Simulation summary

Calculations on K8Sr4Hg4BiSb3As4 [Pm] with HSE06 with spin-orbit coupling yield a HSE06 single-axis weight of the spin polarisation at the bottom of the conduction band of 99 %, a HSE06 spin splitting at the conduction band minimum of 74 meV, a HSE06+SOC band gap of 0.28 eV, a HSE06 spin splitting at the valence band maximum of 69 meV, an α_R (VBM, HSE06) of 2.29 eV Å and a linear spin-splitting coefficient at the conduction band minimum (HSE06) of 2.50 eV Å.

Calculations on Sb4O5Cl2 [P21/c] with r²SCAN+rVV10 yield a V/N of 19 Å3/atom. In experiments on Sb4O5Cl2 (P21/c), the volume is 19.51 Å³/atom (293 K, diffraction).

With r²SCAN, we obtain for tetragonal Ca1 H4 Hf1 [I4₁/amd] a volumetric mass density of 6.07 g/cc, an E_compound − E_competing phases of 36 meV atom⁻¹, a cohesive energy of the solid of 3.53 eV atom⁻¹ and a N(E_F) of 0.24 per eV per atom.

With r²SCAN, with independent particles, we obtain for rhombohedral In1 Sb1 Sn2 [R3m] a film extinction coefficient at 365 nm of 2.91 and a film RI at 365 nm of 3.36.

With rev-vdW-DF2, we obtain for rhombohedral O1 S1 Sr1 Zn1 [R3m] a volumetric mass density of 4.29 g/cc.

With HSE06, we obtain for cubic Ca6 Hf1 S8 [Fm3̄m] (remark: with a line 88% as strong at 245 cm⁻¹) a wavenumber of the most intense infrared band calculated with HSE06 of 210 cm^-1.

With r²SCAN, we obtain for tetragonal Cd1 Mn4 S8 Zn3 [P4̄] a volumetric mass density of 3.85 g/cc, an E_compound − E_competing phases of 13 meV atom⁻¹ and a cohesive energy of the solid of 3.64 eV atom⁻¹.

With r²SCAN+rVV10, we obtain for monoclinic Hf1 O6 Sr2 Ta1 [P2₁/c] a V/N of 13 Å3/atom.

Calculations on KMn4GeAs2 [P4/mmm] with r²SCAN yield a shear modulus G of 22 GPa and a tensile modulus of 55 GPa.

With the Boltzmann equation for a metal (on r²SCAN's electron-phonon coupling, with PBEsol's spin-orbit correction), we obtain for tetragonal Hg1 Pd3 Zr2 [P4mm] an electron mean free path at 300 K of 8.7 nm, a resistivity due to phonon scattering at 300 K, calculated with the r2SCAN functional and any correction for spin-orbit interaction of 25.56 μΩ cm, a r2SCAN resistivity of a square wire of width 8 nm at 300 K, including any spin-orbit correction of 37.5 μΩ cm, a r2SCAN Drude scattering time τ of electrons at 300 K, including any SOC correction of 15.1 fs, a resistivity anisotropy ρ_max/ρ_min (r2SCAN, with any spin-orbit correction) of 1.56 and a r2SCAN electron-phonon resistivity at 300 K in the lowest-resistivity direction, including any SOC correction of 22.51 μΩ cm.

With r²SCAN, we obtain for cubic Ir1 Pt1 Sc2 [Fm3̄m] a total magnetic moment per atom of 0.0 μB/atom.

With r²SCAN, we obtain for hexagonal Ba1 Be1 Si1(101̄0) surface [P6₃/mmc] an E_surf of 0.6 J/m^2.